Simulation summary

cubic BAs, (001) in-plane biaxial strain of +1%, no out-of-plane cell relaxation by SevenNet-l3i5 (machine-learned potential) -> energy relative to the unstrained cell 2.440 meV/atom, mean in-plane stress, positive in tension 2.754 GPa
C15 CaPd2 (space group Fd-3m), under 8 GPa by r²SCAN -> calculated band gap 0.00 eV
Hf2Zr2CN3 (space group R-3m) by PBE -> formation energy -1.58 eV per atom
BaCa2Ti3O9 (space group Cmmm), under 1.5 GPa by MACE-MPA-0 (machine-learned potential) -> volume 12.1 Å³ per atom
In3Cu5O4 (space group Pm), under 4 GPa by PBE -> density of states within about 0.4 eV of the Fermi level 0.165 states/eV per atom
B1 LiF, under uniaxial strain of +1.6% in the [001] direction by LDA -> calculated smallest direct gap 9.579 eV; vs expt.: unstrained LiF (Fm-3m): band gap 14.2 eV (single crystal, direct)
Li2WO4 (space group Fd-3m), +1.2% isotropic strain within the (001) plane by SevenNet-l3i5 (machine-learned potential) -> volume 11.5 Å³ per atom; vs expt.: unstrained Li2WO4 (C2/c): volume 10.36 Å³/atom (diffraction)
BaCaHf2O6 (space group P4/mmm), under 5 GPa by PET-OMat-S (machine-learned potential) -> volume 13.9 Å³ per atom
Al2Ta (space group P6/mmm) by PBEsol (remark: without LO-TO splitting) -> highest zone-center phonon 381 cm⁻¹
hcp Co, -1.6% isotropic strain within the (0001) plane by PBEsol -> volume 10.1 Å³ per atom; vs expt.: unstrained Co (P63/mmc): volume 11.08 Å³/atom (diffraction)
In6PAs5 (space group P3m1) by r²SCAN -> formation energy -0.38 eV per atom
MgZn2O3 (space group Cmc2_1) by rigid-ion Morse (force field) -> volume 11.8 Å³ per atom